C3H8AgN5O2 (P21): theory against experiment

### Volume
| source | value | notes |
|---|---|---|
| r2SCAN+rVV10 | 9.44 Å³/atom | calculated |
| lab | 10.47 Å³/atom | 296 K, diffraction |